Calculated properties

HSE06+D3(BJ) gives AgAs2F12 (P-1) an electronic density of states near the Fermi level (within about 0.4 eV) of 0.159 states/eV per atom.

DFT (r2SCAN) gives CsScS2 (P63/mmc) a lowest optical phonon frequency at Γ (imaginary shown as negative) of 48.87 cm-1.

In experiments on unstrained Sr3Sc2Cu2O5S2 (I4/mmm), the optical gap is 3.1 eV (at an unstated temperature). DD-PBE0 predicts that Sr3Sc2Cu2O5S2 (I4/mmm, No. 139) (lattice fixed to that of Sr3Sc2Cu2O5Se2) has a calculated lowest direct bandgap of 3.001 eV.

DFT (LDA) predicts that InGaAsSb (P4mm, No. 99) (under biaxial strain of +0.75% in the (001) plane) has an electronic density of states near the Fermi level (within about 0.2 eV) of 0.376 states/eV per atom, a Fermi velocity averaged over the Fermi surface of 7.960 10⁵ m/s, a strain energy per atom of 0.819 meV atom⁻¹ and a ⟨σ∥⟩ (tension positive) of 0.748 GPa.

TPSS predicts that β-SrCN2 (R-3m) (at 4 GPa) has a calculated lowest direct bandgap of 4.518 eV.

hybrid DFT (HSE06) predicts that LaAu2ZnSi (I-4m2, No. 119) has a calculated band-gap energy of 0.00 eV.

DFT (PBEsol) predicts that Co2HfSi2 (I4/mmm, No. 139) (under biaxial strain of -2% in the (110) plane) has a volume of 12.6 Å³ per atom.

HSE06+D3 predicts that Al4Te3SeAt4 (P1, No. 1) (under 0.5 GPa pressure) has a volume of 36.3 Å³ per atom.

SevenNet-l3i5 (machine-learned potential) predicts that NaLaHf2O6 (R3, No. 146) has an elastic tensor component C44 of 61.18 GPa, an isotropic Poisson ratio (VRH) of 0.294, a longitudinal acoustic velocity (polycrystalline average) of 5.548 km/s, a shear sound speed (polycrystalline) of 2.997 km/s and a Debye temperature derived from elastic moduli of 418.0 K.

PET-OMat-S (machine-learned potential) predicts that Cr3N2 (R-3m, No. 166) has a lowest optical phonon frequency at Γ (imaginary shown as negative) of 87.22 cm-1.

hybrid DFT (HSE06) gives ZrTaAlC (P-6m2) a calculated band-gap energy of 0.00 eV.

MACE-MPA-0 (machine-learned potential) predicts that Ti2ZnNi3Al2 (P-4m2, No. 115) has a ΔHf of -0.51 eV atom⁻¹.